strontianite (SrCO₃) | r2SCAN | volume per atom 12.9 A^3/atom [measured: volume = 12.95 Å³/atom (diffraction)]
LaVMn₂ [No. 63] | r2SCAN | volume per atom 20.9 A^3/atom
Cu₃AsP [No. 166] | r2SCAN+rVV10 | volume per atom 14.5 A^3/atom
B1 InSb | r2SCAN+rVV10 | volume per atom 27.7 A^3/atom [measured: InSb (F-43m): volume = 33.98 Å³/atom (diffraction)]
TlGeSe₃ [No. 14] | r2SCAN | volume per atom 30.8 A^3/atom
MnAl(AsO₄)₂ [No. 5] | HSE06 | volume per atom 15.6 A^3/atom
CrFeB8 [P21/c] | r2SCAN | volume per atom 7.3 A^3/atom
NbO(SeO₃)F [No. 14] | r2SCAN+rVV10 | volume per atom 14.0 A^3/atom
Fe₃RuAl₈ [No. 136] | r2SCAN | volume per atom 12.9 A^3/atom
InGeSi [No. 109] | r2SCAN | volume per atom 25.4 A^3/atom
BaIn₂ZrSe₆ [No. 12] | r2SCAN | volume per atom 27.9 A^3/atom
ErH₂Cl [No. 164], spin-restricted | r2SCAN+rVV10 | volume per atom 13.8 A^3/atom
Cr₆Pt [No. 12] | r2SCAN | volume per atom 13.4 A^3/atom
Mn₂BeSi₃ [No. 38] | r2SCAN | volume per atom 10.5 A^3/atom
BaCoN [No. 63] | r2SCAN | volume per atom 20.6 A^3/atom
LaCu5Si [Pnma] | r2SCAN | volume per atom 14.8 A^3/atom
K₈Pb₂O₇(O₂) [No. 1] | r2SCAN | volume per atom 20.4 A^3/atom
Mn4Ir2Pd4Si [P4/mmm] | r2SCAN | volume per atom 14.5 A^3/atom
MnFeSi₅ [No. 74] | r2SCAN | volume per atom 13.1 A^3/atom
LaBiPdS₅ [No. 26] | r2SCAN+rVV10 | volume per atom 21.1 A^3/atom
LaNi [P63/mmc] | r2SCAN | volume per atom 23.0 A^3/atom
ZrW [No. 150] | r2SCAN | volume per atom 19.6 A^3/atom
NbNi₃Se₅ [No. 31] | r2SCAN+rVV10 | volume per atom 17.6 A^3/atom
MgMo₂O₄ [No. 227] | r2SCAN | volume per atom 11.6 A^3/atom
Sc4Se5 [C2/m] | r2SCAN+rVV10 | volume per atom 22.0 A^3/atom
TlCd₅O(OH)₆F₅ [No. 6] | r2SCAN+rVV10 | volume per atom 11.3 A^3/atom
CuSn2Bi3 [Imm2] | r2SCAN+rVV10 | volume per atom 34.2 A^3/atom
MnRu₃Ge₆ [No. 116], spin-restricted | r2SCAN | volume per atom 14.9 A^3/atom
LaHfNbO5 [P3] | r2SCAN | volume per atom 14.3 A^3/atom
HfNbFe₃Cu [No. 160] | r2SCAN | volume per atom 13.9 A^3/atom
Co3PdCu4 [P4/mmm] | r2SCAN | volume per atom 11.7 A^3/atom
IrTe3 [P-31m] | r2SCAN+rVV10 | volume per atom 27.4 A^3/atom